DFT results

compound & symmetry & system & functional & remark & result & experiment \\
\hline
tetragonal Fe$_2$Ru$_9$Cu intermetallic & P4/mmm & - & r²SCAN & doubtful & net moment 0.04 μB/atom & - \\
tetragonal CdNaPS$_4$ & I-4 & - & r²SCAN & - & mean electron mass 0.44 m_e & - \\
monoclinic C$_6$H$_4$O$_4$ & P2$_1$/c & - & r²SCAN+D3(BJ) & - & energy of formation -0.25 eV/atom & - \\
L12 MnPt3 & Pm-3m & - & revTPSS & - & net moment 1.07 μB/atom & saturation moment per atom = 1.01 μB (Cu3Au type, 0 K, ordered state) \\
rhombohedral TaK$_3$SeTe$_3$ & R3m & - & MACE-MPA-0 (machine-learned potential) & - & volume 39.7 Å³/atom & - \\
Ni3N2 & R-3c & - & MS-PBEl & - & density of states within about 0.2 eV of the Fermi level 1.027 states/eV per atom & - \\
CaZnAs & C2/m & - & HISS & - & calculated smallest direct gap 1.367 eV; hole mass (harmonic mean over directions) 0.524 m_e & - \\
triclinic platinum nickel palladium telluride (Pt$_2$NiPdTe$_8$) & P-1 & - & rVV10 & - & lowest optical phonon at the zone centre (negative if imaginary) 59.44 cm⁻¹ & - \\
β-CuCNS & R3m & -3% biaxial strain in the (10-10) plane & HSEsol & - & calculated band gap 3.16 eV & unstrained CuCNS (beta, hexagonal (rhombohedral), R3m): band gap = 3.6 eV (powder, UV-visible absorption) \\
orthorhombic NbMnFe intermetallic & Imma & under uniaxial strain of -1% in the [100] direction & r²SCAN & - & volume 12.6 Å³/atom & - \\
Lu2SnTe & I-42d & - & HSE & - & mean electron mass 0.80 m_e & - \\
Fe3Ge & Pm-3m & +2% uniaxial strain along [001], other dimensions held & DFT-LDA & - & orbital moment of the most magnetic element 0.078 μB; energy relative to the unstrained cell 1.853 meV/atom; uniaxial stress, positive in tension 4.902 GPa & - \\
tetragonal FeNi$_9$Cu$_2$ intermetallic & P4/mmm & under uniaxial strain of -2.4% in the [001] direction & r²SCAN & - & mean transverse strain 0.973 % & - \\
La3NiO & Pm-3m & - & GGA-PBEsol & - & density of states within about 0.2 eV of the Fermi level 1.327 states/eV per atom & - \\
InBi & P4/nmm & +0.8% biaxial strain in the (110) plane & DFT-LDA & doubtful: the k-mesh, or the interpolation on it, may be too coarse & density of states within about 0.2 eV of the Fermi level 0.259 states/eV per atom; mean Fermi velocity 6.660 10⁵ m/s & - \\
trigonal cadmium hafnium nitride (CdHfN$_2$) & P3m1 & - & SCAN+rVV10 & - & mean electron mass 0.23 m_e & - \\